{"compound": "tetragonal In₄PAs₂Sb", "space_group": "P4̄m2", "method": "HSE", "remark": "without LO-TO splitting", "highest phonon wavenumber at q = 0 (without LO–TO splitting) [cm-1]": 299}
{"compound": "rhombohedral Li₇TaO₆", "space_group": "R3", "method": "AM05", "V/N [Å^3/atom]": 9.3}
{"compound": "tetragonal MgPbP₂", "space_group": "I4̄2d", "method": "LDA", "lowest optical phonon frequency at Γ (imaginary shown as negative) [cm-1]": 56.19}
{"compound": "tetragonal MoRh₆Si", "space_group": "P4/mmm", "method": "r²SCAN", "calculated bandgap [eV]": 0.00}
{"compound": "Ga2Al2PAs3", "space_group": "Fmm2", "system": "+1.5% biaxial strain in the (001) plane", "method": "r²SCAN", "strain energy per atom [meV atom⁻¹]": 3.847, "mean in-plane stress (negative in compression) [GPa]": 1.819}
{"compound": "hexagonal Ta₅WN₆", "space_group": "P6̄", "method": "HSE", "calculated bandgap [eV]": 0.00}
{"compound": "monoclinic NaLiAu₂F₈", "space_group": "C2/m", "system": "(001) plane strained biaxially by +1.2%", "method": "SevenNet-0 (machine-learned potential)", "lowest optical phonon frequency at Γ (imaginary shown as negative) [cm-1]": -37.58}
{"compound": "rhombohedral BaPt₃", "space_group": "R3̄m", "method": "PET-OMat-S (machine-learned potential)", "bulk modulus [GPa]": 72}
{"compound": "LaIr", "space_group": "P63/mmc", "method": "rSCAN", "V/N [Å^3/atom]": 25.1}
{"compound": "hexagonal BaZnSn", "space_group": "P6₃/mmc", "method": "HSE", "remark": "doubtful: it includes the strain energy of another functional's geometry", "formation enthalpy [eV/atom]": -0.60}
{"compound": "orthorhombic V₃Al₄", "space_group": "Immm", "method": "r²SCAN", "remark": "without LO-TO splitting", "highest phonon wavenumber at q = 0 (without LO–TO splitting) [cm-1]": 430}
{"compound": "Hf2TaC3", "space_group": "I4/mmm", "method": "GGA-PBEsol", "remark": "without LO-TO splitting", "highest phonon wavenumber at q = 0 (without LO–TO splitting) [cm-1]": 660}
{"compound": "rhombohedral Y₄PdZn₂Al", "space_group": "R3̄m", "method": "GGA-PBEsol", "lowest optical phonon frequency at Γ (imaginary shown as negative) [cm-1]": 66.55, "300 K lattice-scattering resistivity in the basal plane [μΩ cm]": 44.61, "c-axis ρe-ph at room temperature [μΩ cm]": 46.44, "e-ph coupling constant": 0.350, "average distance an electron travels between collisions at room temperature [nm]": 4.864}
{"compound": "rhombohedral InGaAl₂O₆", "space_group": "R3̄", "system": "uniaxial strain ε = +0.5% along [0001]", "method": "PET-OMAD-S (machine-learned potential)", "average lattice thermal conductivity at room temperature [W/(m K)]": 8.489, "κph(300 K) perpendicular to the c axis [W/(m K)]": 9.276, "c-axis κ_lat at room temperature [W/(m K)]": 6.914, "direction-averaged lattice contribution to the thermal conductivity at room temperature with every element isotopically pure [W/(m K)]": 8.511}
{"compound": "InAlPAs", "space_group": "R3m", "system": "+1% biaxial strain in the (0001) plane, other dimensions held", "method": "PET-MAD-S 1.6 (machine-learned potential)", "strain energy per atom [meV atom⁻¹]": 2.468, "mean in-plane stress (negative in compression) [GPa]": 1.582}
{"compound": "tetragonal NaLiRaSnSe₄", "space_group": "I4̄", "system": "uniaxial strain ε = +1.2% along [001]", "method": "GGA-PBEsol", "remark": "without LO-TO splitting", "highest phonon wavenumber at q = 0 (without LO–TO splitting) [cm-1]": 339}
{"compound": "monoclinic Ba₂Sr₂Ag₄Sb₃As", "space_group": "Cm", "method": "AM05", "remark": "doubtful: it includes the strain energy of another functional's geometry", "formation enthalpy [eV/atom]": -0.81}
{"compound": "tetragonal Zn₃BeN₂O", "space_group": "P4/mmm", "method": "SevenNet-0 (machine-learned potential)", "V/N [Å^3/atom]": 10.3}
{"compound": "tetragonal TiGeO₄", "space_group": "I4̄m2", "method": "MACE-MPA-0 (machine-learned potential)", "V/N [Å^3/atom]": 11.4}
{"compound": "Lu2CuAu", "space_group": "Fm-3m", "method": "PET-OMat-S (machine-learned potential)", "lowest optical phonon frequency at Γ (imaginary shown as negative) [cm-1]": 64.05}
{"compound": "orthorhombic Ga₃BP₃Sb", "space_group": "Amm2", "method": "GGA-PBEsol", "V/N [Å^3/atom]": 19.5}
{"compound": "orthorhombic TaCo₂B₄", "space_group": "Immm", "method": "RPA@r2SCAN", "formation enthalpy [eV/atom]": -0.45}
{"compound": "trigonal ZrVBr₆", "space_group": "P3̄1m", "system": "at 4.5 GPa", "method": "rVV10", "highest Gamma-point phonon wavenumber of the calculated cell [cm-1]": 284.7, "largest on-site spin moment [Bohr magnetons]": 2.306}
{"compound": "Ni10SnSi", "space_group": "C2/m", "method": "r²SCAN", "calculated bandgap [eV]": 0.00}
{"compound": "monoclinic Pb₃CdSSe₃", "space_group": "Cm", "method": "PET-MAD-S 1.6 (machine-learned potential)", "lowest optical phonon frequency at Γ (imaginary shown as negative) [cm-1]": 42.16}
{"compound": "tetragonal AgHg₂AlO₄", "space_group": "I4̄2m", "method": "GGA-PBEsol", "density of states within about 0.2 eV of the Fermi energy [states/eV per atom]": 0.298}
{"compound": "tetragonal Zr₂SiP₃", "space_group": "P4̄m2", "method": "GGA-PBEsol", "D_calc [g/cc]": 5.140, "average nearest-neighbor distance [Å]": 2.596, "unit-cell edge length a [Å]": 3.494, "c-axis lattice parameter [Å]": 8.028, "mean distance d_avg of the 9 nearest atoms from the Zr site [Å]": 2.718}
{"compound": "cubic HgO₂", "space_group": "Pa3̄", "system": "at 5 GPa", "method": "GGA-PBEsol", "density of states within about 0.4 eV of the Fermi energy [states/eV per atom]": 0.280}
{"compound": "tetragonal Sr₂MgZn", "space_group": "P4/mmm", "system": "under +1.12% shear between [100] and [001]", "method": "r²SCAN", "density of states within about 0.2 eV of the Fermi energy [states/eV per atom]": 0.754, "average Fermi velocity [10⁵ m/s]": 4.542, "strain energy per atom [meV atom⁻¹]": 0.301, "shear stress σs [GPa]": 0.259}
{"compound": "zincblende MgTe", "method": "LDA", "V/N [Å^3/atom]": 32.3, "experiment": "MgTe (P63mc): volume = 32.42 Å³/atom (diffraction)"}
{"compound": "Ca2MgS3", "space_group": "Cc", "method": "GGA-PBEsol", "lowest optical phonon frequency at Γ (imaginary shown as negative) [cm-1]": 47.84, "average electronic part of the relative permittivity": 3.887, "directionally averaged long-wavelength refractive index": 1.971}
{"compound": "FeCu2Sn4", "space_group": "I4/mmm", "method": "HSE03", "lowest optical phonon frequency at Γ (imaginary shown as negative) [cm-1]": -63.07}